When C1 Nb1 Ta3 (space group #12) is calculated with DFT-PBEsol, the V/N is 15.3 Å³/atom. We ran DFT (LDA) on Cs2K2CdAsP (space group R3m) and found that its V/N is 38.3 Å³/atom. When Al2 Mg1 Te4 (space group #40) is calculated with DFT-HSE06, the V/N is 32.8 Å³/atom. We ran r²SCAN+rVV10 on Hf2 Ir1 Ta1 (space group #123) and found that its V/N is 18.3 Å³/atom. We ran rigid-ion Morse (force field) on brownmillerite dicalcium aluminate and found that its V/N is 11.2 Å³/atom. When Al4 Cu4 In1 Sc4 Sn3 (space group #71) is calculated with MACE-MPA-0 (machine-learned potential), the V/N is 18.0 Å³/atom. When Au1 Sc1 Y2 (space group #44) is calculated with DFT-r2SCAN, the V/N is 26.0 Å³/atom. When Mg4 Se1 Te3 (space group #38) is calculated with DFT-HSE06, the V/N is 31.7 Å³/atom. We ran rev-vdW-DF2 on Se4 Ta1 Ti1 (space group #2) and found that its V/N is 21.7 Å³/atom. When ZrSe2 (space group Pca21) is calculated with DFT-PBEsol, the V/N is 22.5 Å³/atom. We ran DFT-r2SCAN on H4 Pd1 Rb2 (space group #136) and found that its V/N is 21.0 Å³/atom. Experiment gives it a volume of 20.60 Å³/atom (diffraction). When Ni2AgCu3 (space group P4/mmm) is calculated with DFT-r2SCAN, the V/N is 12.0 Å³/atom. When Cd2Zn2Hg2S3Se3 (space group Cm) is calculated with DFT (LDA), the V/N is 23.7 Å³/atom. When Cl3 I2 In5 (space group #12) is calculated with MACE-MPA-0 (machine-learned potential), the V/N is 38.7 Å³/atom. We ran DFT-r2SCAN on ruthenium (space group #166) and found that its V/N is 13.5 Å³/atom. Experimentally, Ru (P63/mmc) has a volume of 13.55 Å³/atom (diffraction). When Mn4NiAuN2 (space group P-6m2) is calculated with DFT-r2SCAN (remark: doubtful), the V/N is 11.4 Å³/atom. When C3 Ge2 Si4 Sn1 (space group #8) is calculated with DFT-r2SCAN, the V/N is 14.7 Å³/atom. When La2 Pd1 Pt1 (space group #166) is calculated with PET-MAD-S 1.6 (machine-learned potential), the V/N is 27.3 Å³/atom. When Nb2C (space group P-3m1) is calculated with PET-OMat-S (machine-learned potential), the V/N is 14.3 Å³/atom. We ran DFT-PBEsol on Cu2 Si1 Te4 Zn1 (space group #1) and found that its V/N is 26.0 Å³/atom. When BaSrCd2Cr4O16 (space group P-4m2) is calculated with r²SCAN+rVV10, the V/N is 14.6 Å³/atom. When Na4H4ClF7 (space group Cm) is calculated with PET-MAD-S 1.6+D3(BJ) (machine-learned potential), the V/N is 11.8 Å³/atom. When Ba1 Mn1 Ni1 P2 (space group #119) is calculated with DFT-PBEsol, the V/N is 17.5 Å³/atom. When orange mercuric iodide (space group #141) is calculated with rVV10, the V/N is 41.0 Å³/atom. As measured, it has a volume of 39.68 Å³/atom (diffraction).